Calculated properties

* BaB₂SnO₆ (R3̄, rhombohedral), biaxial ε_∥ = -1.5%, (0001) plane: PBEsol volume 12.7 Å³ per atom
* Au₃RhHf₂ (P4mm, tetragonal): SevenNet-0 (machine-learned potential) C44 34.69 GPa, Poisson's ratio (Voigt–Reuss–Hill average) 0.429
* CuYNa₂I₅Br (P1, triclinic): HSE06 theoretical minimum direct band gap 3.998 eV
* C49-TiSi₂, biaxial ε_∥ = +1%, (100) plane: r2SCAN a-axis length 3.508 Å, unit-cell edge length b 13.65 Å, unit cell dimension c 3.600 Å, mass density 4.009 g/cm3, ⟨d_NN⟩ 2.497 Å, minimum first-shell distance around Ti 2.591 Å [experiment: TiSi2 (Cmcm): a = 3.55, b = 13.49, c = 3.55 Å (film, X-ray diffraction, on the paper's own axes); unstrained TiSi2 (C49, Cmcm): density 3.9 g/cm³]
* AgYSr₂Se₄ (P2/m, monoclinic), P = 2 GPa: PBEsol lowest ω_opt(Γ) (< 0 if imaginary) 14.41 cm-1
* RuWHf₂ (P4/mmm, tetragonal): PBEsol (remark: without LO-TO splitting) highest-frequency Γ mode without LO–TO splitting 184 cm-1
* NiSe (Fm3̄m, cubic): HSE06 (remark: doubtful: a missing or small moment may come from starting with too little spin, or none) theoretical energy band gap 0.00 eV
* RhBi₂ (C2/m, monoclinic): PBEsol highest Γ-point phonon frequency of the simulation cell 132.7 cm-1
* AlTaHfC (P6̄m2, hexagonal), at the lattice parameters of TiTaAlC: HSE06 average DOS within approximately ±0.2 eV of the Fermi level 0.224 states/eV per atom
* Al₂Ga₂As₃P (Fmm2, orthorhombic): r2SCAN lowest ω_opt(Γ) (< 0 if imaginary) 97.51 cm-1, κ_l,avg (300 K) 33.66 W m⁻¹ K⁻¹, mean κ_lat of the monoisotopic crystal at T = 300 K 34.35 W m⁻¹ K⁻¹
* In₃N₂P (P3m1, trigonal): PBEsol theoretical energy band gap 0.00 eV
* ZnHgBe₂S₄ (R3m, rhombohedral): r2SCAN (remark: without LO-TO splitting) highest-frequency Γ mode without LO–TO splitting 630 cm-1
* MnPt (R3̄m, rhombohedral): PBEsol (remark: not the ground state; doubtful) theoretical energy band gap 0.00 eV [experiment: MnPt (P4/mmm): band gap 0 eV (metallic, no gap)]
* SrNbNO2 (P4mm), +4.5% shear strain between [100] and [001]: r²SCAN+D3(BJ)-ATM total (electronic + ionic) dielectric constant 25.3
* 2H-WS2 (P63/mmc), +2.25% uniaxial strain along [11-20], other dimensions held: rev-vdW-DF2 theoretical minimum direct band gap 1.659 eV [experiment: WS2 (P63/mmc): smallest direct gap 1.97 eV (roughly, as the A exciton's energy, at an unstated temperature, by spectroscopic ellipsometry, on exfoliated multilayer flakes)]
* ScRbGeBr₆ (P312, trigonal): LAK hole conductivity effective mass (directional harmonic mean) 3.643 m_e